Computed values

## ZrTaNb2N4 [No. 123]
PBEsol results
ρ_calc: 9.876 g/cm^3
mean nearest-neighbour distance: 2.189 Å
unit-cell parameter a: 3.129 Å
cell length c: 8.827 Å
average of the 6 shortest interatomic distances from the Zr site: 2.223 Å

## ReSTe [R3m]
PBE+D3(BJ) results
cell volume per atom: 19.8 Å³/atom
expt.: ReSTe (F-43m): volume = 21.11 Å³/atom (296 K, diffraction)

## In4GaAsSb4 [No. 8]
MACE-MPA-0 (machine-learned potential) results
cell volume per atom: 33.4 Å³/atom

## Ru3RhAl4 [P4/mmm], P4/mmm order with 50% unlike pairs
PBEsol results
relative energy E_rel (reference: Im-3m ordering): -3.956 meV/atom

## SiGe2N4 [No. 11]
PBE results
unit-cell parameter a: 7.944 Å
unit-cell edge length b: 3.047 Å
cell length c: 7.975 Å
ρ_calc: 4.537 g/cm^3
mean nearest-neighbour distance: 1.789 Å
conventional unit cell angle β: 119.6 °

## BeSiN2 [P3m1]
PBE results
ρ_calc: 3.157 g/cm^3
mean nearest-neighbour distance: 1.730 Å
unit-cell parameter a: 2.894 Å
cell length c: 4.722 Å
min. NN distance for Be: 1.743 Å
expt.: BeSiN2 (wurtzite, P63mc): density = 3.12 g/cm³ (pycnometric)

## BaCd2P2 [P-3m1], +1.6% biaxial strain in the (0001) plane, other dimensions held
GLLB-SC results
calculated Eg^dir: 1.251 eV
expt.: unstrained BaCd2P2 (P-3m1): band gap = 1.46 eV (powder, photoluminescence)

## ZrCoBi [F-43m], -0.5% uniaxial strain along [001]
PBEsol results
cell volume per atom: 19.2 Å³/atom

## WO3 [No. 74]
PBEsol results
calculated Eg^dir: 0.652 eV
expt.: WO3 (P21/c): smallest direct gap = 3.5 eV (direct optical gap, photoelectrochemical)

## cubic CsPbI3, at 4 GPa
PBE+D3(BJ) results
remark: without LO-TO splitting
highest-frequency Γ mode without LO–TO splitting: 131 cm-1

## WMoS2Te2 [No. 156]
HSE06 results
calculated energy gap: 0.83 eV

## Ba2LaCu2TaO8 [No. 123]
PBEsol results
enthalpy of formation: -2.51 eV atom⁻¹

## GaAlP2 [No. 160], +3.6% shear strain between [0001] and [1-100]
PET-OMat-S (machine-learned potential) results
remark: without LO-TO splitting
highest-frequency Γ mode without LO–TO splitting: 441 cm-1

## Mg3ZnO4 [No. 44], -2% uniaxial strain along [100]
PBE results
unit-cell parameter a: 3.444 Å
unit-cell edge length b: 8.624 Å
cell length c: 6.138 Å
ρ_calc: 3.685 g/cm^3
mean nearest-neighbour distance: 2.014 Å
minimum first-shell distance around Mg: 2.006 Å

## WMoO2S2 [P-6m2], at 4 GPa
PBE+D3(BJ) results
cell volume per atom: 13.6 Å³/atom

## In3GaAlSb5 [No. 1], P1 order with 47% unlike pairs
PET-OMat-S (machine-learned potential) results
cell volume per atom: 33.8 Å³/atom